{"compound": "PtIn2", "space_group": "Fm-3m", "method": "LDA (VWN)", "remark": "doubtful", "mean density of states in a window of roughly ±0.4 eV centred on EF [states/eV per atom]": 0.367}
{"compound": "kusachiite (Bi2CuO4)", "method": "DFT (LDA)", "remark": "not the ground state", "mean density of states in a window of roughly ±0.4 eV centred on EF [states/eV per atom]": 0.226, "spin polarisation near the Fermi level [%]": 22.48, "max. atomic spin moment ms [μ_B]": 0.438, "expt.": "ordered moment 0.93 μB (for Cu, 1.5 K, neutron powder diffraction)"}
{"compound": "BaSrRh2Co2As4", "space_group": "C222", "method": "DFT-r2SCAN", "mean density of states in a window of roughly ±0.4 eV centred on EF [states/eV per atom]": 0.720, "highest Γ-point phonon frequency of the simulation cell [cm-1]": 273.3, "mixing energy relative to SrRhCoAs2 and BaRhCoAs2 in the I-4m2 structure [meV atom⁻¹]": 6.417}
{"compound": "MnIr3", "space_group": "P4/mmm, No. 123", "system": "(110) in-plane biaxial strain of +2.25%", "method": "DFT (LDA)", "remark": "not the ground state", "mean density of states in a window of roughly ±0.4 eV centred on EF [states/eV per atom]": 1.081, "max. atomic spin moment ms [μ_B]": 2.149}
{"compound": "Zr8As3P", "space_group": "I4mm", "method": "DFT (LDA)", "mean density of states in a window of roughly ±0.4 eV centred on EF [states/eV per atom]": 0.613}
{"compound": "YLu3Zr2P6", "space_group": "Amm2, No. 38", "system": "(010) in-plane biaxial strain of +0.75%", "method": "DFT-r2SCAN", "mean density of states in a window of roughly ±0.4 eV centred on EF [states/eV per atom]": 0.257, "total energy per atom referenced to zero strain [meV atom⁻¹]": 2.025, "average in-plane stress (σxx + σyy)/2 (tensile > 0) [GPa]": 2.070}
{"compound": "Y2Fe4SiGe3", "space_group": "Amm2, No. 38", "method": "DFT-r2SCAN", "remark": "doubtful: it relaxed to a cell whose proportions differ from the given one's by over 8%", "mean density of states in a window of roughly ±0.4 eV centred on EF [states/eV per atom]": 0.411, "spin polarisation near the Fermi level [%]": -19.49, "shear modulus (VRH average) [GPa]": 63.28, "E_VRH [GPa]": 161.1, "highest Γ-point phonon frequency of the simulation cell [cm-1]": 386.4, "max. atomic spin moment ms [μ_B]": 2.745}
{"compound": "Ni8AgAu", "space_group": "P2/m, No. 10", "method": "PBEsol+SOC", "mean density of states in a window of roughly ±0.4 eV centred on EF [states/eV per atom]": 1.431, "max. atomic spin moment ms [μ_B]": 0.667, "largest orbital moment magnitude on any atom [μ_B]": 0.056}
{"compound": "Ta2TiN3", "space_group": "P63/mmc", "method": "DFT-HSE06", "mean density of states in a window of roughly ±0.4 eV centred on EF [states/eV per atom]": 0.340}
{"compound": "Ti3Nb3C4Si2", "space_group": "P3m1, No. 156", "method": "DFT-r2SCAN", "mean density of states in a window of roughly ±0.4 eV centred on EF [states/eV per atom]": 0.361}
{"compound": "Al5InAs6", "space_group": "P-31m, No. 162", "system": "-1% uniaxial deformation along [1-100]", "method": "HSE03", "mean density of states in a window of roughly ±0.4 eV centred on EF [states/eV per atom]": 0.261, "total energy per atom referenced to zero strain [meV atom⁻¹]": 0.531, "uniaxial normal stress (compression negative) [GPa]": -0.933}
{"compound": "YGe2", "space_group": "P2_1/m, No. 11", "method": "DFT-PBEsol", "remark": "doubtful", "mean density of states in a window of roughly ±0.4 eV centred on EF [states/eV per atom]": 0.417}